Calculated properties

At the r2SCAN+rVV10 level, the (0001) surface of SrAl2H2 (P-3m1) (another cut) shows an E$_{surf}$ of 1.03 J/m².

According to VASP (PBEsol), the rhenium Σ7(21$\bar{3}$0) grain boundary co-doped with boron and hydrogen has an ideal work of adhesion of 5.63 J/m², a Rice–Wang embrittling potency of -0.210 eV per solute and a grain-boundary expansion e$_{GB}$ of 0.318 angstrom.

At the r²SCAN level, Mg$_{5}$Ni$_{2}$Si$_{4}$ (C2/m) shows a magnetization M of 0.00 μB per atom.

According to PBE, a (121) slab of SrAu$_{2}$ (Imma) has an electron work function of 3.27 eV.

According to r2SCAN+D4, ordered AlTe$_{0.5}$Se$_{0.5}$ (P2$_{1}$/m) has a cell volume per atom of 28.6 Å^3/atom.

According to VASP (PBEsol), AlN with 6% GaN, doped with 10^16.2 cm⁻³ Mg, grown at 1200 °C with anion share 1 has an acceptor ionisation energy of 0.250 eV.

At the r2SCAN+rVV10 level, PbSnF$_{8}$ (I$\bar{4}$) shows a magnetization M of 0.00 μB per atom.

At the DFT code (PBEsol) level, HfO2: polar orthorhombic HfO2 with 2 O, 1 Zr and 2 H added, and 1 Hf removed, in charge state +2, structure cdfca2 shows an energy relative to the starting structure of -0.53 eV.

According to r2SCAN+rVV10, a (0001) slab of NaC$_{6}$ (R$\bar{3}$m) (same orientation, cut at a different position) has an electron work function of 2.96 eV.

At the PBE level, BaZn (Pm$\bar{3}$m) shows a ΔH$_{f}$ of -0.18 eV atom⁻¹.

At the r²SCAN level, Tb3SnC (Pm-3m) shows a ΔH$_{f}$ of -0.77 eV atom⁻¹.

At the VASP (PBE, initial state) level, the NH-bridged silicon dimer terminated by HO (left) and H (right) shows a shift in 2p binding energy of the Si atom on the right of 0.26 eV.

At the r²SCAN level, Cu$_{3}$I$_{2}$Cl (C2/m) shows a density of 5.09 g/cm3, an energy above the convex hull of competing phases of 36 meV per atom and an E$_{coh}$ of 2.89 eV atom⁻¹.

At the r2SCAN+rVV10 level, thorium nitride fluoride (ThNF) (R$\bar{3}$m) shows a magnetization M of 0.00 μB per atom.

At the r2SCAN+rVV10 level, the (001) surface of RbAcRh4As4 (P4/mmm) (another cut) shows an E$_{surf}$ of 0.68 J/m².

At the HSE06 level, C-face 3C-SiC(111) with a 1:1:1 mixed CCH/H/N termination shows an ionization energy of 5.64 eV and a vacuum level relative to the conduction band minimum of 3.41 eV.

At the DFT code (r2SCAN) level, SnSe containing 10^18.8 Na atoms/cm³, grown at 400 °C and anion richness 1 (0 = anion-poor, 1 = anion-rich) (remark: in holes, at the solubility limit) shows a base-10 logarithm of the doping limit per cm³ of 20.19.

At the effective-mass theory with HSE06 parameters and dopant level level, silicon doped with phosphorus at a concentration of 3.5×10¹⁴ cm⁻³ (remark: the next with an even envelope) shows a next-level splitting of 7.24 meV.

At the r²SCAN level, thallium arsenic selenide (Tl$_{3}$AsSe$_{3}$) (R3m) shows a ΔH$_{f}$ of -0.38 eV atom⁻¹.

Experimentally, TiPd3 (Pm-3m) has a volume of 13.94 Å³/atom (diffraction). At the r²SCAN level, L12 TiPd$_{3}$ shows a cell volume per atom of 14.8 Å^3/atom.

According to r²SCAN, Pd$_{2}$ZrAl (R$\bar{3}$m) has a density of 8.12 g/cm3, an energy above the convex hull of competing phases of 20 meV per atom, an E$_{coh}$ of 5.20 eV atom⁻¹ and a density of states at the Fermi level of 0.50 per eV per atom.

At the Quantum ESPRESSO (PBE, equivalent core) level, a surface of Si–CH$_{2}$–Si dimers terminated by H (left) and OCH$_{3}$ (right), strained by +2 percent shows an O(1s) core-electron binding energy shift of -0.01 eV and a Si(2p) core-electron binding energy shift at the left atom of 0.47 eV.

At the r²SCAN level, the hydrogen interstitial in CsCl-type NdMg (remark: 4f moments left out) shows a binding energy of a single interstitial H atom of 0.65 eV, a ΔV on adding one H atom of -1.7 Å3 and a change in total magnetic moment of the cell on adding one H atom of 0.00 μ_B.

At the r²SCAN level, TiCoCuSn (F-43m) shows a largest atomic magnetic moment of 0.90 μ_B and a net magnetization of 0.00 T.